With r2SCAN+rVV10, we obtain for the titanium tantalum tin sulfide TiTaSnS6 (Cm) an atomic volume of 20.9 Å³/atom.
Calculations on AuNaS (Cmcm) (on the lattice of AuCuS) with GGA-PBEsol yield a calculated direct band gap of 1.947 eV.
Calculations on the hafnium tantalum titanium nitride Hf3Ta2TiN6 (P3m1) with r2SCAN meta-GGA yield an atomic volume of 10.9 Å³/atom.
With HSE06 hybrid DFT, we obtain for Li2CdSiS2Te2 (C2) a calculated direct band gap of 2.735 eV.
With DFT-LDA, we obtain for scheelite-type calcium molybdenum oxide (I41/a) (+1% biaxial strain in the (001) plane) an elastic strain energy of 1.511 meV/atom and a direction-averaged in-plane stress σ_ip (positive for tension) of 1.931 GPa.
Calculations on monoclinic hafnium(IV) oxide (P21/c) with HSE06 hybrid DFT yield a calculated direct band gap of 5.773 eV and a direction-averaged hole mass m_h (harmonic mean) of 2.417 m0. In experiments on HfO2 (P21/c), the smallest direct gap is 5.61 eV (monoclinic, powder, 300 K, diffuse reflectance).
Calculations on intermetallic Fe3Cu (Pm-3m) with GGA-PBEsol (remark: without LO-TO splitting) yield a maximum zone-center phonon frequency (no LO-TO splitting) of 315 cm-1.
Calculations on Zn8Si (I4/mmm) with GGA-PBEsol yield an atomic volume of 14.4 Å³/atom.
With SevenNet-0 (machine-learned potential), we obtain for NbMoAl6 (P4/mmm) (-4.5% uniaxial strain along [001], other dimensions held) an elastic strain energy of 23.11 meV/atom and a uniaxial normal stress (compression negative) of -11.64 GPa.
Calculations on the rubidium sodium gallium hydride RbNa3Ga4H4 (Pm) with SevenNet-0 (machine-learned potential) yield a bulk modulus of 14 GPa.
Calculations on NbSn2Se2S4 (C2/m) (+1.5% biaxial strain in the (001) plane) with HSE06+D3(BJ) yield a DOS within ~0.2 eV of E_F of 0.168 states/eV per atom, an elastic strain energy of 3.268 meV/atom and a direction-averaged in-plane stress σ_ip (positive for tension) of 1.468 GPa.
With DFT-LDA, we obtain for zinc monoselenide (P42/mnm) a calculated direct band gap of 1.109 eV. In experiments on ZnSe (F-43m), the band gap is 2.69 eV.
Calculations on the strontium lead copper oxide Sr3PbCu2O6 (P-1) (P-1 order with 44% unlike pairs) with HSE06 hybrid DFT yield a ΔE_f of -1.72 eV per atom.
Calculations on MgZn2O3 (P3m1) with r2SCAN meta-GGA yield a calculated E_gap of 1.76 eV. Measurements on MgZn2O3 (alloy, P63mc) find a band gap of 3.99 eV (film, optical transmission).
With HSE06 hybrid DFT, we obtain for AgCdGaTe2Se (Cc) an atomic volume of 30.3 Å³/atom.
With PET-OMat-S (machine-learned potential), we obtain for Ge4S3Te (C2/m) a bulk modulus of 53 GPa.
Calculations on the sodium mercury lead antimonide NaHgPbSb (F-43m) with vdW-DF3-opt2 yield a ΔE_f of -0.19 eV per atom.
Calculations on the cerium iron germanide Ce2FeGe4 (Amm2) (+2% uniaxial strain along [100]) with GGA-PBEsol yield a net magnetic moment μ of 0.13 μB/atom.
Calculations on ScHfFeGe2 (C2/m) with r2SCAN meta-GGA yield a DOS within ~0.2 eV of E_F of 0.623 states/eV per atom, an arithmetic mean of the Voigt and Reuss shear moduli of 81.66 GPa, a Young's modulus (Voigt–Reuss–Hill average) of 205.4 GPa, a VRH Poisson's ratio of 0.258, a longitudinal wave velocity of the polycrystalline aggregate of 5.415 km s⁻¹ and an aggregate shear-wave velocity V_S of 3.093 km s⁻¹.
With PET-OMat-S (machine-learned potential), we obtain for the iridium silicide Ir5Si3 (Cmmm) an atomic volume of 13.7 Å³/atom.
Calculations on BaSbAsO6 (P312) with MACE-MPA-0 (machine-learned potential) yield a lowest optical-branch frequency at the BZ center (negative for an imaginary mode) of 88.46 cm-1.
Calculations on the lanthanum copper oxide La2Cu2O5 (Pbam) (+0.8% biaxial strain in the (100) plane) with PBEsol+DMFT yield a largest persistent d-electron local moment in the paramagnet of 0.779 Bohr magnetons and a maximum equal-time d-shell moment of 0.921 Bohr magnetons.
Calculations on intermetallic Rh4NiCu5 (P3m1) with GGA-PBEsol yield a DOS within ~0.2 eV of E_F of 1.038 states/eV per atom, a degree of spin polarisation around E_F of -13.42 % and a largest on-site spin moment of 0.641 Bohr magnetons.
With PET-OMat-S+D3(BJ) (machine-learned potential), we obtain for the potassium lead bromide K2PbBr6 (I4/m) (remark: without LO-TO splitting) a maximum zone-center phonon frequency (no LO-TO splitting) of 167 cm-1.
Calculations on HgZn2Te3 (Cc) with PET-OMat-S (machine-learned potential) yield an atomic volume of 31.8 Å³/atom.
With SCAN, we obtain for a sheet of ScAlCl6 (+1.5% biaxial strain in its plane) a valence band maximum below the vacuum level of 8.49 eV.
Calculations on tantalum heminitride (P-31m) (+0.75% biaxial strain in the (0001) plane) with PET-OMat-S (machine-learned potential) yield an elastic strain energy of 1.884 meV/atom and a direction-averaged in-plane stress σ_ip (positive for tension) of 2.936 GPa.
Calculations on silver(I) tricyanomethanide (Ima2) (at 4 GPa) with rev-vdW-DF2 yield an a-axis length of 7.856 Å, a lattice parameter b of 8.468 Å, a c of 6.396 Å, a density of 3.090 g cm⁻³, a mean NN distance of 1.309 Å and a min. N–1NN distance of 1.166 Å. Experimentally, AgC4N3 (Ima2) has a = 8.064, b = 9.777, c = 6.279 Å (single crystal, 100 K, single-crystal X-ray diffraction, on the paper's own axes).
Calculations on the vanadium zirconium sulfide VZrS4 (I-4) with BEEF-vdW yield a net magnetic moment μ of 0.17 μB/atom.
With OFR2, we obtain for intermetallic TaCoIrNi (Pmmm) a DOS within ~0.2 eV of E_F of 0.461 states/eV per atom, a Fermi-surface average of v_F of 3.307 10⁵ m/s, a degree of spin polarisation around E_F of -57.33 % and a largest on-site spin moment of 0.672 Bohr magnetons.
Calculations on wurtzite indium mononitride (+3% shear strain between [11-20] and [1-100]) with r2SCAN meta-GGA yield a calculated E_gap of 0.00 eV. Measurements on unstrained InN (P63mc) find a band gap of 0.7 eV (300 K, direct).
Calculations on In2AlPAs2 (P3m1) (at 3 GPa) with GGA-PBEsol yield a calculated direct band gap of 0.578 eV.